| crystal | symmetry | system | experiment | functional | volume [Å³/atom] |
|---|---|---|---|---|---|
| monoclinic Ba3 O3 Sr1 | C2/m, #12 | - | - | r2SCAN | 28 |
| Al2Si | Cmcm | - | - | r2SCAN | 18 |
| triclinic Mg1 Np1 O6 Ru1 | P-1, #2 | - | - | r2SCAN | 12 |
| Zr2PON | P3m1 | - | - | r2SCAN+rVV10 | 14 |
| hexagonal Ga1 N2 Sc1 | P6₃mc, #186 | - | - | r2SCAN | 12 |
| orthorhombic C1 Ta3 Ti1 | Amm2, #38 | - | - | r2SCAN | 16 |
| Pt3CTe | P-1 | - | - | r2SCAN+rVV10 | 18 |
| Re2Co21B6 | Fm-3m | - | volume 10.02 Å³/atom (diffraction) | r2SCAN | 10 |
| rhombohedral C3 Ti2 W2 | R-3m, #166 | - | - | r2SCAN | 11 |
| rhombohedral Mo2 Os5 Th3 | R-3m, #166 | - | - | r2SCAN | 19 |
| monoclinic Be1 Mn1 Si1 | P2₁/m, #11 | - | - | r2SCAN | 11 |
| monoclinic Ru1 Si3 | P2₁, #4 | - | - | r2SCAN | 16 |
| LuNbO3 | Pbca | - | - | r2SCAN+rVV10 | 12 |
| spinel Co₃Se₄ | Fd-3m, #227 | - | Co3Se4 (C2/m): volume 16.40 Å³/atom (diffraction) | r2SCAN | 18 |
| triclinic Ag1 Cu2 P2 | P-1, #2 | - | - | r2SCAN+rVV10 | 16 |
| monoclinic Ba1 O7 Te2 | C2/c, #15 | - | - | r2SCAN | 13 |
| orthorhombic Al4 Ge1 Hf1 Sb1 | Pmm2, #25 | - | - | r2SCAN | 21 |
| tetragonal Co2 Pt1 S3 | I4/mmm, #139 | - | - | r2SCAN+rVV10 | 15 |
| monoclinic Cd1 Li1 Na1 Se4 Si1 | Pc, #7 | - | - | r2SCAN+rVV10 | 26 |
| tetragonal Cu2 Se2 Tl1 | I4/mmm, #139 | - | - | r2SCAN+rVV10 | 21 |
| orthorhombic Mo4 N5 Y1 | Pbcm, #57 | - | - | r2SCAN | 12 |
| Rb6MgGe8 | Fmm2 | - | - | HSE06 | 35 |
| spinel Sn3N4 | Fd-3m | - | - | r2SCANh | 13 |
| Cu9Co8Se16 | I-42m | - | - | PBEsol | 19 |
| Cd3Cr9AsS15 | Pm | - | - | r2SCAN | 19 |
| SrZnSnSe4 | Fdd2 | - | - | r2SCAN | 28 |
| orthorhombic Mg1 O1 S1 Sr1 | Cmcm, #63 | - | - | r2SCAN | 18 |
| tetragonal Be1 In2 O4 | I4/mmm, #139 | spin polarization neglected | - | r2SCAN | 10 |
| hexagonal Al2 Cu5 Fe1 O13 Sc4 | P-6m2, #187 | - | - | r2SCAN+U | 12 |
| TiCo2As | Fm-3m | - | - | r2SCAN | 12 |
| rhombohedral Sb3 Sc2 Si5 | R3m, #160 | spin polarization neglected | - | r2SCAN+rVV10 | 23 |
| Fe21Ga7O40 | P1 | - | - | r2SCAN+U | 11 |